Computed values

Al3P2As in P3m1
functional: PBE+D3
mean electron mass: 0.33 electron masses

Ga2AlInO6 in R3, -2% biaxial strain in the (0001) plane
functional: DFT-PBE
theoretical band gap: 2.66 eV

Si3CGe2 in P3m1, +1% biaxial strain in the (0001) plane
functional: GFN1-xTB (tight binding)
theoretical band gap: 0.00 eV

HfTi3O8 in C222, -2% biaxial strain in the (001) plane
functional: DFT-PBEsol
lattice constant a: 5.289 Å
lattice constant b: 9.643 Å
lattice constant c: 5.527 Å
density: 5.303 g/cm³
mean distance to the nearest neighbour: 1.934 Å
shortest distance from Ti to its first shell of neighbours: 1.907 Å

H2InFeO4 in Pm
functional: DFT (LDA)
remark: doubtful
hole mass (harmonic mean over directions): 3.258 m_e

MnFe3Ni4 in P2/m
functional: LAK
net moment: 1.83 μB per atom

Mg3B5C in Amm2, biaxially strained by -2.4% in the (010) plane
functional: PET-OMAD-S (machine-learned potential)
energy relative to the unstrained cell: 14.64 meV/atom
mean in-plane stress, positive in tension: -11.66 GPa

Zr2MoRh3 in R-3m, +1.5% biaxial strain in the (0001) plane
functional: DFT-PBEsol
theoretical band gap: 0.00 eV

Al2PAs in R3m, uniaxial strain ∥ [0001]: -1.5%
functional: HSE06@PBE
theoretical band gap: 2.12 eV

ilmenite-type LiNbO3 in R-3
functional: DFT (LDA)
volume: 10.6 Å³ per atom
experimental value: volume = 11.26 Å³/atom (diffraction)

SnReS4 in P2/m, at 4 gigapascals
functional: r2SCAN+rVV10
lattice constant a: 5.241 Å
lattice constant b: 3.339 Å
lattice constant c: 6.426 Å
density: 6.405 g/cm³
mean distance to the nearest neighbour: 2.404 Å
shortest distance from Sn to its first shell of neighbours: 2.569 Å

InAlS3 in R3c
functional: HSE06@PBE
theoretical smallest direct gap: 2.432 eV

zinc metasilicate in Ibam, uniaxial strain ∥ [100]: +1.5%
functional: DFT-PBEsol
hole mass (harmonic mean over directions): 1.639 m_e
energy relative to the unstrained cell: 0.459 meV/atom
uniaxial stress, positive in tension: 0.685 GPa

PbSiC2 in P-3m1
functional: rev-vdW-DF2
volume: 14.5 Å³ per atom

In2BP2As in P3m1
functional: DFT-PBEsol
bulk modulus: 72 GPa

ω-elemental tantalum
functional: EAM (force field)
elastic constant C11: 260.9 GPa
elastic constant C12: 162.8 GPa
elastic constant C13: 82.35 GPa
elastic constant C33: 373.4 GPa
elastic constant C44: -20.35 GPa

In2PO5 in P-1, biaxially strained by -1.5% in the (001) plane
functional: HSE06@PBE
theoretical smallest direct gap: 3.902 eV

MgCuZn2O4 in P3m1
functional: DFT-PBEsol
volume: 11.7 Å³ per atom

Bi2RuFeO6 in R3, +3% biaxial strain in the (0001) plane
functional: AM05
density of states within about 0.2 eV of the Fermi level: 0.563 states/eV per atom
spin polarisation near the Fermi level: 34.19 %
largest spin moment on one atom: 3.425 μB

Cu3TeS3Cl in R3m
functional: PBE+D3(BJ)
hole mass (harmonic mean over directions): 0.935 m_e

WSeTe in Pm
functional: r2SCAN+rVV10
remark: doubtful: it includes the strain energy of another functional's geometry
energy of formation: -0.29 eV per atom

RbCs4I3Br2 in P4/mmm
functional: PET-MAD-S 1.6+D3(BJ) (machine-learned potential)
volume: 42.9 Å³ per atom

TaNbN2 in P-6
functional: DFT-PBEsol
remark: doubtful: it includes the strain energy of another functional's geometry
energy of formation: -1.34 eV per atom

Au3Zn in Pm-3m
functional: DFT-PBEsol
density: 16.76 g/cm³
mean distance to the nearest neighbour: 2.843 Å
lattice constant a: 4.021 Å
mean distance from the Zn site to its 12 nearest neighbours: 2.843 Å